First-principles data

We ran r2SCAN+SOC on ZrLuGe₄ (Pm, #6) and found that its calculated electronic band gap is 0.00 eV.
We ran GGA-PBEsol on Pt₂Ta (Immm, #71) (applied [100]–[010] shear of +1.2%) (remark: without LO-TO splitting) and found that its top zone-centre optical mode is 173 1/cm.
When MgAuP (P4/nmm) is calculated with PET-MAD-S 1.6 (machine-learned potential), the formation energy is -0.31 eV per atom.
We ran PET-OMat-S (machine-learned potential) on Ni₂V₃ (I4/mmm, #139) (+1% uniaxial deformation along [001]) and found that its minimum optical phonon frequency ω_min at the Γ point (imaginary modes negative) is 109.6 1/cm.
When Ga2BP3 (Imm2) is calculated with GGA-PBEsol (remark: without LO-TO splitting), the top zone-centre optical mode is 696 1/cm.
We ran GGA-PBEsol on Hg₆SeTe₅ (Pmm2, #25) (remark: without LO-TO splitting) and found that its top zone-centre optical mode is 159 1/cm.
When hexagonal diamond Si (P63/mmc) is calculated with WC, the mean atomic volume is 20.3 Å^3/atom. Experiment gives Si (Fd-3m) a volume of 20.02 Å³/atom (298 K, diffraction).
When CuNi₂PdSc₄ (R3̄m, #166) (+1% biaxial strain in (101̄0), no Poisson relaxation) is calculated with MACE-MPA-0 (machine-learned potential), the E(ε) − E(0) is 2.289 meV atom⁻¹ and the mean in-plane stress (negative in compression) is 2.117 GPa.